With r²SCAN, we obtain for CaV₂P₂O₁₀ in Fdd2 a maximum atom-resolved spin moment of 1.090 μB. When CaV2P2O10 (Fdd2) is measured, the ordered moment is 0.9 μB (powder, for V, 1.8 K, saturation magnetization per V).
With revPBE, we obtain for LaYAu2Bi4 in P4mm (-2% uniaxial strain along [100]) an electronic DOS in a window of about ±0.2 eV centered on the Fermi energy of 0.375 states/eV per atom.
Calculations on ZnSiN₂ in P-6m2 (at 4 GPa) with rev-vdW-DF2 yield an average volume per atom of 11 A^3/atom.
With PBEsol, we obtain for Fe₂Pt₃Ni₃ in P4mm (+2% uniaxial strain along [001]) an electronic DOS in a window of about ±0.2 eV centered on the Fermi energy of 0.846 states/eV per atom, a spin polarization P close to the Fermi level of -56.99 % and a maximum atom-resolved spin moment of 3.066 μB.
With Stillinger-Weber (force field), we obtain for Hg₅Se₄Te in I-4m2 a B0 of 49 GPa.
With optB88-vdW, we obtain for CoNiSi4 in R-3m (+1% uniaxial strain along [1-100]) an electronic DOS in a window of about ±0.4 eV centered on the Fermi energy of 0.211 states/eV per atom.
Calculations on 2H-GaSb with PBE yield an E_f of -0.2 eV atom⁻¹. Experimentally, GaSb (F-43m) has a formation enthalpy of -43.9 kJ/mol (298 K).
Calculations on Al2B2N3As in P3m1 (on the lattice of Al2B2N3P) with TPSS yield an electronic DOS in a window of about ±0.4 eV centered on the Fermi energy of 0.098 states/eV per atom.